Computed values

Formula & Symmetry & Case & expt. & Functional & Remark & Result \\
\hline
NbWMoC3 & P-6m2 & P-6m2 configuration, 0% heteroatomic pairs & - & PBEsol & doubtful & energy relative to the P3m1 order 10.77 meV/atom \\
rutile (titanium(IV) oxide) & - & ε_[001] = +2%, uniaxial & unstrained TiO2 (P42/mnm): volume 10.40 Å³/atom (diffraction) & MACE-MPA-0 (machine-learned potential) & - & volume 10.7 Å³ per atom \\
GeZr2TiO8 & I-4 & - & - & PBEsol & - & hole mass (harmonic mean over directions) 2.012 m_e \\
Ag3VO4 & C2/c & -2.25% biaxial strain in the (001) plane, other dimensions held & - & r2SCAN & - & mean distance to the nearest neighbour 1.901 Å; shortest distance from Ag to its first shell of neighbours 2.144 Å; longest distance from Ag to its first shell of neighbours 2.344 Å \\
potassium fluoride & - & 2D sheet & - & HSE06 & - & electron affinity 0.85 eV \\
antifluorite dilithium oxide & - & (001)-plane biaxial strain: +1.2% & unstrained Li2O (antifluorite, Fm-3m): highest zone-centre phonon 520 cm⁻¹ (powder, Raman spectroscopy) & rigid-ion Morse (force field) & without LO-TO splitting & highest zone-center phonon 547 cm⁻¹ \\
hafnium zirconate & Pc & (001)-plane biaxial strain: -0.8% & - & HSE06@PBE & - & theoretical smallest direct gap 6.212 eV \\
H4NF Ih & - & (0001)-plane biaxial strain: -0.5% & - & r2SCAN & - & energy relative to the unstrained cell 0.050 meV/atom; mean in-plane stress, positive in tension -0.157 GPa \\
In4GeO8 & C2/m & - & - & PBEsol & - & volume 13.3 Å³ per atom \\
germanium carbide & Pm & ε_[100] = +0.5%, uniaxial & - & PBE & - & longest distance from Ge to its first shell of neighbours 2.229 Å \\
rock-salt calcium monoselenide & - & - & - & PBE & - & hole mass (harmonic mean over directions) 0.401 m_e \\
WMo3Se8 & Pmm2 & +1.5% biaxial strain in the (010) plane & - & rev-vdW-DF2 & doubtful & electron effective mass 0.92 electron masses \\
MgZnO2 & Pmn2_1 & - & - & MACE-MPA-0 (machine-learned potential) & - & formation energy -2.17 eV per atom \\
TiGe3O8 & Immm & - & - & PBEsol & - & hole mass (harmonic mean over directions) 1.460 m_e \\
PbCd2SeTe2 & Imm2 & at a pressure of 4 GPa & - & r2SCAN & - & lattice constant a 4.381 Å; lattice constant b 4.628 Å; lattice constant c 19.93 Å; density 6.296 g/cm³; mean distance to the nearest neighbour 2.732 Å; shortest distance from Se to its first shell of neighbours 2.619 Å \\
SnSi3C2Ge2 & Cm & - & - & PBE & - & formation energy 0.31 eV per atom \\
TiSiN2O & Cc & (001)-plane biaxial strain: +2.4% & - & PBEsol & - & energy relative to the unstrained cell 10.75 meV/atom; mean in-plane stress, positive in tension 5.097 GPa \\
Ag2In2Si & Cm & at 4 GPa & - & PBEsol & - & lattice constant a 9.483 Å; lattice constant b 4.129 Å; lattice constant c 6.661 Å; density 8.551 g/cm³; mean distance to the nearest neighbour 2.851 Å; shortest distance from In to its first shell of neighbours 2.878 Å \\
TiTaSiGe & Pmmn & +2.4% biaxial strain in (100), no Poisson relaxation & - & r2SCAN & - & mean distance to the nearest neighbour 2.601 Å; shortest distance from Si to its first shell of neighbours 2.566 Å; longest distance from Si to its first shell of neighbours 3.039 Å \\
Cu2InGaO4 & P-3m1 & - & - & r2SCAN & doubtful & hole mass (harmonic mean over directions) 2.984 m_e \\
CdZnS2 & R3m & -0.8% uniaxial strain along [0001] & - & PBEsol & - & hole mass (harmonic mean over directions) 0.328 m_e; energy relative to the unstrained cell 0.469 meV/atom; uniaxial stress, positive in tension -0.716 GPa \\
MnS & P63/mmc & - & - & PBEsol & - & magnetic moment 0.00 μB per atom \\
CaSnO2S & P4/mmm & - & - & PBEsol & - & volume 16.5 Å³ per atom \\
hcp Fe & P63/mmc & +2.25% biaxial strain in the (10-10) plane & - & PBE & doubtful; without LO-TO splitting & highest zone-center phonon 281 cm⁻¹ \\
GdCo5As2P & Cmcm & - & - & PBE+U & - & lattice constant a 3.652 Å; lattice constant b 11.79 Å; lattice constant c 11.59 Å \\
W2MoSi6 & C222 & -1.2% biaxial strain in the (010) plane & - & PET-OMat-S (machine-learned potential) & - & volume 13.4 Å³ per atom \\
SnGe2N4 & Pm & - & - & MACE-MPA-0 (machine-learned potential) & - & volume 14.1 Å³ per atom \\
Al4PAs2Sb & P3m1 & - & - & r2SCAN & without LO-TO splitting & highest zone-center phonon 437 cm⁻¹ \\
trilithium arsenide & P6_3/mmc & with the lattice vectors of Li3P & - & mBJ+SOC & - & theoretical band gap 1.15 eV \\
YSc2N3 & I4/mmm & (001)-plane biaxial strain: +1.6% & - & BLYP & - & theoretical smallest direct gap 0.521 eV \\
cubic strontium titanium trioxide & - & (001)-plane biaxial strain: +2% & unstrained SrTiO3 (cubic perovskite, Pm-3m): highest zone-centre phonon 544 cm⁻¹ (single crystal, 300 K, infrared ellipsometry) & PBEsol & without LO-TO splitting & highest zone-center phonon 535 cm⁻¹ \\
vacancy-ordered double perovskite cesium hexaiodoplatinate(IV) & - & (001)-plane biaxial strain: -1.2% & unstrained Cs2PtI6 (Fm-3m): volume 40.73 Å³/atom (diffraction) & PBEsol & - & volume 39.4 Å³ per atom \\